Computed values

When trigonal ZrS2 (P-3m1) is calculated with PBE+D3(BJ) (remark: doubtful), the cell volume per atom is 21.8 A^3/atom.
In experiments on unstrained AlCuS2 (I-42d), the volume is 18.38 Å³/atom (diffraction). We ran MACE-MPA-0 (machine-learned potential) on chalcopyrite AlCuS2 (I-42d) (ε_[100] = +1.5%, uniaxial) and found that its cell volume per atom is 18.9 A^3/atom.
When trigonal Ga4TeSe3 (P3m1) ((0001)-plane biaxial strain: +2.4%) is calculated with PET-OMat-S+D3(BJ) (machine-learned potential), the cell volume per atom is 26.5 A^3/atom.
We ran PET-MAD-S 1.6 (machine-learned potential) on hexagonal ZnZrP (P-62m) (ε_[0001] = -1.2%, uniaxial) and found that its cell volume per atom is 15.8 A^3/atom.
When wurtzite BeSe is calculated with PBE+D2, the cell volume per atom is 17.1 A^3/atom.
Measurements on In (I4/mmm) at ambient pressure find a volume of 26.02 Å³/atom (diffraction). When face-centered tetragonal In (under 2 GPa pressure) is calculated with PBE+D4, the cell volume per atom is 25.0 A^3/atom.
As measured, ZrPbO3 (Pbam) has a volume of 14.27 Å³/atom (100 K, diffraction). We ran GGA-PBE on tetragonal ZrPbO3 (P4mm) and found that its cell volume per atom is 14.9 A^3/atom.
In the lab, Se (P3121) shows a volume of 27.10 Å³/atom (diffraction). When trigonal Se is calculated with GGA-PBEsol (remark: doubtful: it relaxed to a cell whose proportions differ from the given one's by over 8%), the cell volume per atom is 23.9 A^3/atom.
When HfNiGeSi (Pmn21) (+1.2% biaxial strain in the (010) plane) is calculated with SevenNet-0 (machine-learned potential) (remark: doubtful: it relaxed to a cell whose proportions differ from the given one's by over 8%), the cell volume per atom is 15.9 A^3/atom.
When orthorhombic CdHg2SeTe2 (Imm2) is calculated with PET-OMat-S (machine-learned potential), the cell volume per atom is 34.6 A^3/atom.
When Hf5ZrCN5 (P3m1) (at 8 GPa) is calculated with r2SCAN meta-GGA, the cell volume per atom is 11.5 A^3/atom.
When Mg2SnSiN4 (I-4) (+0.75% uniaxial strain along [100]) is calculated with PET-OMat-S+D3(BJ) (machine-learned potential), the cell volume per atom is 12.2 A^3/atom.
As measured, InAgTe2 (I-42d) has a volume of 33.02 Å³/atom (diffraction). When tetragonal InAgTe2 (P4/mmm) is calculated with GGA-PBE, the cell volume per atom is 27.9 A^3/atom.
When orthorhombic SnInCuO4 (Pmc21) (under 7.5 GPa pressure) is calculated with GGA-PBEsol, the cell volume per atom is 11.3 A^3/atom.
We ran SCAN on tetragonal Pd2YSi2 (I4/mmm) and found that its cell volume per atom is 16.7 A^3/atom.
When Mn2FeTe3 (R-3c) is calculated with GGA-PBEsol, the cell volume per atom is 19.0 A^3/atom.
We ran r2SCAN meta-GGA on trigonal TaSi3C4 (P3m1) and found that its cell volume per atom is 11.3 A^3/atom.
We ran GGA-PBEsol on tetragonal Sc4YN5 (I4/m) ((110)-plane biaxial strain: -2%) and found that its cell volume per atom is 11.5 A^3/atom.
When orthorhombic Ni3Fe2Mn (Pmmm) ((100)-plane biaxial strain: +1.5%) is calculated with GGA-PBEsol, the cell volume per atom is 10.9 A^3/atom.
We ran PBE+D3(BJ) on orthorhombic ZnCdSSe (Pmm2) (under 0.5 GPa pressure) and found that its cell volume per atom is 23.7 A^3/atom.
We ran GGA-PBEsol on trigonal PtCo10Fe3 (P3m1) and found that its cell volume per atom is 11.0 A^3/atom.
In the lab, InN (P63mc) shows a volume of 15.39 Å³/atom (diffraction). We ran TPSS on hexagonal InN (P-6m2) and found that its cell volume per atom is 13.3 A^3/atom.
When MgSn3 (P63/mmc) is calculated with GGA-PBEsol, the cell volume per atom is 24.9 A^3/atom.
When hexagonal SnIn3Pd8 (P-6m2) is calculated with GGA-PBE, the cell volume per atom is 17.2 A^3/atom.